Simulation summary

The (010) surface of monoclinic SrAgCrTe3 (space group P2_1/m) (4.2 Å film) was studied in r2SCAN+rVV10, where its maximum atom-resolved spin moment equals 3.417 μB.
The (101) surface of tetragonal V4Fe5Al (space group P4/mmm) (11.1 Å film) was studied in PBEsol (remark: doubtful), where its maximum atom-resolved spin moment equals 1.633 μB.
The (10-11) surface of trigonal SrMn2F6 (space group P-31m) (14.0 Å film) was studied in r2SCAN+rVV10 (remark: doubtful: the result may have an error that comes from the set-up or the analysis), where its maximum atom-resolved spin moment equals 4.436 μB.
Within r2SCAN+rVV10, trigonal CrSCl (space group P3m1) is found to have a maximum atom-resolved spin moment of 2.915 μB and a μ_orb of the most magnetic element of -0.013 μB.
ScIn2CrS6 (space group R3) was studied in BLYP, where its maximum atom-resolved spin moment equals 2.776 μB.
monoclinic KFeAgF6 (space group C2) was studied in HSE06, where its maximum atom-resolved spin moment equals 4.204 μB.
Within HSE06, the (11-20) surface of NaCrSe2 (space group R3m) (7.4 Å film) is found to have a maximum atom-resolved spin moment of 3.249 μB.
tetragonal Cs2LiDyBr6 (space group P4/mmm) was studied in SOGGA11, where its maximum atom-resolved spin moment equals 4.727 μB.
Within r2SCAN+rVV10, monoclinic La2FeAlO6 (space group C2/m) (remark: not the ground state) is found to have a maximum atom-resolved spin moment of 4.038 μB.
GdTaO4 (space group P2/c) was studied in HSE06, where its maximum atom-resolved spin moment equals 6.940 μB.
Within PBEsol+SOC, the (311) surface of cubic CmO2 (space group Fm-3m) (9.7 Å film) is found to have a maximum atom-resolved spin moment of 5.818 μB and a max. abs. orbital moment on a single atom of 0.578 μB.
hexagonal CsMnBr3 (space group P6_3/mmc) was studied in HSE06 (remark: not the ground state), where its maximum atom-resolved spin moment equals 4.618 μB. In experiments on it, the ordered moment is 3.5 μB (CsNiCl3 type, for Mn, 4.5 K).
Within TM, clinopyroxene MnGeO3 (remark: not the ground state) is found to have a maximum atom-resolved spin moment of 4.496 μB. When it is measured, the ordered moment is 4.29 μB (for Mn, 4 K, neutron powder diffraction).
Within HSE03, the (100) surface of tetragonal Cs2RhF4Cl2 (space group I4/mmm) (13.8 Å film) is found to have a maximum atom-resolved spin moment of 0.694 μB.
Ti substituting for V (site 2 of 2) in HfV2MoO10 (space group Pmn21) (1 in 4) was studied in TASK, where its maximum atom-resolved spin moment equals 0.165 μB.
Bi replacing S in hexagonal CsGdS2 (space group P6_3/mmc) (1 in 16) was studied in PBEsol (remark: doubtful), where its maximum atom-resolved spin moment equals 6.938 μB.
Within r2SCAN, a (100) surface slab of Hf4Se (about 8 Å thick, with Ti for the outermost Hf) (remark: doubtful: differences from other cells or methods may come from unequal k-meshes, smearings or other settings) is found to have a maximum atom-resolved spin moment of 1.026 μB.
tetragonal Rb2MnF5 (space group P4/mmm) was studied in rSCAN (remark: not the ground state), where its maximum atom-resolved spin moment equals 3.681 μB. Measurements on Rb2MnF5 (P4/mmm) find an ordered moment of 3.3 μB (for Mn, give or take 0.1, by neutron diffraction, on a powder).
Tl replacing Pb in tetragonal Pb2FeNbO6 (space group I4/mmm) (1 in 6) was studied in HSE12s (remark: not the ground state), where its maximum atom-resolved spin moment equals 4.283 μB.
Mn replacing Mg in wolframite-type MgWO4 (space group P2/c) (1 in 4) was studied in HISS (remark: doubtful: differences from other cells or methods may come from unequal k-meshes, smearings or other settings), where its maximum atom-resolved spin moment equals 4.391 μB.
ilmenite NiTiO3 was studied in OFR2 (remark: not the ground state), where its maximum atom-resolved spin moment equals 1.572 μB. When it is measured, the ordered moment is 2.25 μB (ilmenite, for Ni).
cubic NpAl3 (space group Pm-3m) was studied in vdW-DF2, where its maximum atom-resolved spin moment equals 3.665 μB. Experiment gives it an ordered moment of 1.2 μB (AuCu3 type, for Np, neutron diffraction or Mössbauer).
The (11-20) surface of trigonal RbLiRhF6 (space group P312) (5.3 Å film) was studied in PBEsol, where its maximum atom-resolved spin moment equals 0.517 μB.
Within HSE06, trigonal TiMnCrO6 (space group P312) (remark: not the ground state) is found to have a maximum atom-resolved spin moment of 2.909 μB.
Within HSE06, Na replacing Pb in beta-PbO (1 in 16) is found to have a maximum atom-resolved spin moment of 0.147 μB.
Within r2SCAN, Ba2ScRuO6 (space group Fm-3m) (remark: not the ground state) is found to have a maximum atom-resolved spin moment of 1.742 μB. In the lab, it shows an ordered moment of 2.04 μB (for Ru, 3 K, neutron powder diffraction).
Ca substituting for In in Ti3InN (space group Pm-3m) (1 in 8) was studied in r2SCAN+D3(BJ)-ATM, where its maximum atom-resolved spin moment equals 0.150 μB.
Within r2SCAN, tetragonal Na15PbLi16S16 (space group I4mm) is found to have a maximum atom-resolved spin moment of 0.317 μB.
Within r2SCAN+rVV10, CuI2O6 (space group P21) is found to have a maximum atom-resolved spin moment of 0.705 μB.
Within r2SCAN, a (001) film of EuCrO3 (about 8 Å thick, with S for the outermost O) is found to have a maximum atom-resolved spin moment of 6.329 μB.
Within r2SCAN, the (100) surface of orthorhombic GdF3 (space group Pnma) (9.8 Å film) is found to have a maximum atom-resolved spin moment of 6.933 μB.
Within HSE06, the (010) surface of orthorhombic SrCuCo2F8 (space group Cmmm) (7.2 Å film) is found to have a maximum atom-resolved spin moment of 2.717 μB.